Calculated properties

Compound, Space group, Method, Volume [Å³ per atom], experiment
orthorhombic InScLuF7, Amm2, SevenNet-0 (machine-learned potential), 15.8, -
orthorhombic Y2BaS2Se2, Cccm, r2SCAN, 32.1, -
vacancy-ordered double perovskite cesium hexachloroplumbate(IV), -, MACE-MPA-0 (machine-learned potential), 36.4, volume = 31.38 Å³/atom (diffraction)
trigonal VNbZr2N4, P3m1, LDA, 10.5, -